Simulation summary

PBE predicts that AlInSc2N4 [C2/m, monoclinic] has a static dielectric constant of 49.0. PBEsol gives the point defect Al_Ge in CdGeP2 [R3m, rhombohedral] (1/7 substitution) a density of states within about 0.4 eV of the Fermi level of 0.248 states/eV per atom. RPBE predicts that the AlIn2NP2 (11-20) surface [P3m1, trigonal] (5.8 Å thick) has an electron affinity of 4.28 eV. PBEsol predicts that HfNbW2O8 [Pmmm] (remark: doubtful: the cell and its end members may not have kept one structure) has an energy of mixing from HfNb3O8 and HfW3O8 in the Pmmm structure of 15.15 meV/atom. LDA gives the MoW (100) surface [Cmmm, orthorhombic] (6.3 Å thick) a density of states within about 0.2 eV of the Fermi level of 1.231 states/eV per atom. B3LYP gives the neutral point defect Ba_i in SnZrBa2O6 [P4/mmm, tetragonal] (30 atoms per supercell) a calculated widest gap near the Fermi level of 2.727 eV and a calculated gap between filled and empty levels of 0.595 eV. In the lab, undoped BaZr0.5Sn0.5O3 (alloy, Pm-3m) shows a band gap of 4.2 eV (UV-vis diffuse reflectance at room temperature). PBEsol+D3 gives Zn2SSe [P3m1] (under +3% of biaxial strain in the (0001) plane) a calculated widest gap near the Fermi level of 1.403 eV and a calculated gap between filled and empty levels of 1.403 eV. PBE predicts that the TaAlO4 (010) surface [Pbcn, orthorhombic] (5.6 Å thick) has an electron affinity of 2.98 eV. LDA predicts that the point defect Zn_Al (next to 3 As and 1 P) in Al2PAs [R3m, rhombohedral] (1/16 substitution) (remark: doubtful: the moment doesn't fit the electron count, so bands are partly filled on this k-mesh) has a net spin moment of the cell of 0.527 μB and a largest spin moment on one atom of 0.048 μB. r2SCAN gives GaIn2Sb3 [Imm2, orthorhombic] (remark: doubtful: the gap is so narrow that the bands may be crossed or inverted) a calculated band gap of 0.05 eV. LDA predicts that the GaNi2Sb (100) surface [Pmn21, orthorhombic] (3.6 Å thick) has a density of states within about 0.2 eV of the Fermi level of 0.813 states/eV per atom. PET-OMat-S (machine-learned potential) predicts that the NbTaAsP (010) surface [Imm2, orthorhombic] (3.4 Å thick) has a surface energy of 1.80 J/m². HSE06@PBE predicts that Cs3HF2 [Immm, orthorhombic] has a calculated smallest direct gap of 4.462 eV. PBE predicts that Cd3ZnO4 [P-43m, cubic] has a lattice constant a of 4.999 Å. PBEsol predicts that the (110) surface of β-ZrSi [Cmcm] (14.0 Å film) has a surface energy of 2.64 J/m². r2SCAN gives the NbTiGe2 (010) surface [Cmmm, orthorhombic] (7.0 Å thick) a work function of 3.94 eV. PET-OMat-S (machine-learned potential) predicts that GaMnNi2 [I4/mmm, tetragonal] has a volume of 12.1 Å³ per atom. PBE+D3(BJ) gives a free-standing 2D crystal of GaInSeTe [Cm, monoclinic] (number of layers: 2) an electron affinity of 4.26 eV. MACE-MPA-0 (machine-learned potential) gives a neutral Mg vacancy in MgZnO2 [R-3m] (28-atom cell, from the pure elements) a formation energy of 6.02 eV. PBE+D3(BJ) predicts that Bi3SbSe3Te3 [Pm, monoclinic] has a hole mass (harmonic mean over directions) of 0.117 m_e. PBE gives C49 ZrSi2 a density of states within about 0.2 eV of the Fermi level of 0.238 states/eV per atom. PBEsol+D3(BJ) gives the (11-20) surface of BaHgO2 [R-3m] (4.2 Å film) a surface energy of 0.64 J/m². PBEsol gives the point defect Se_Cl (next to 1 Fe and 4 Li) in FeCuLi4Cl8 [C2/m, monoclinic] (12.5% Se doping) (remark: doubtful) a density of states within about 0.4 eV of the Fermi level of 0.325 states/eV per atom, a spin polarisation near the Fermi level of -41.85 % and a net spin moment of the cell of 3.429 μB. PBEsol gives the (001) surface of PtCu2 [P21/m] (12.8 Å film) a calculated band gap of 0.00 eV.